Simulation summary

Zn₂SSe (space group P3m1), +3% uniaxial strain along [11-20]; revTPSS; theoretical min. direct gap 1.484 eV
Ru₂GaP (space group P2₁), -1% uniaxial strain along [001]; DFT-PBEsol (remark: doubtful: the gap is so narrow that the bands may be crossed or inverted); theoretical min. direct gap 0.134 eV
GaAl₂N₃ (space group Pm), +0.5% uniaxial strain along [010]; HSE06@PBE; theoretical min. direct gap 4.317 eV; vs measured: GaAl2N3 (alloy, P63mc): band gap 4.87 eV (film, optical transmittance and reflectance)
SnSi₅C₆ (space group P3m1); PBE+D3(BJ); theoretical min. direct gap 2.526 eV
tungstic oxide (space group Cmcm), +4.5% shear strain between [001] and [100]; GW (G0W0 from PBE); theoretical min. direct gap 2.422 eV; vs measured: unstrained WO3 (P21/c): smallest direct gap 3.5 eV (direct optical gap, photoelectrochemical)
InAl₂Sb₃ (space group Imm2); HSE06@PBE; theoretical min. direct gap 1.209 eV
lithium niobite (space group P6₃/mmc), -0.5% biaxial strain in the (11-20) plane; DFT-PBE; theoretical min. direct gap 1.632 eV
WMoO6 (space group P4/nmm), +0.5% biaxial strain in the (110) plane; HSE06@PBE; theoretical min. direct gap 1.493 eV
WMo₃S₈ (space group P6̄m2), -0.75% uniaxial strain along [11-20]; WC; theoretical min. direct gap 1.598 eV
AgInS2 (space group I-42d), on the lattice of AgInSe2; DFT-PBE; theoretical min. direct gap 0.231 eV; vs measured: unstrained AgInS2 (chalcopyrite, I-42d): band gap 1.87 eV (direct)
PtSnS3Se (space group P3m1), on the lattice of TaSnS3Se; optB88-vdW; theoretical min. direct gap 1.269 eV
α-Sr3P2O8 (space group R-3m), +0.8% biaxial strain in the (0001) plane; PBE0@PBE; theoretical min. direct gap 8.631 eV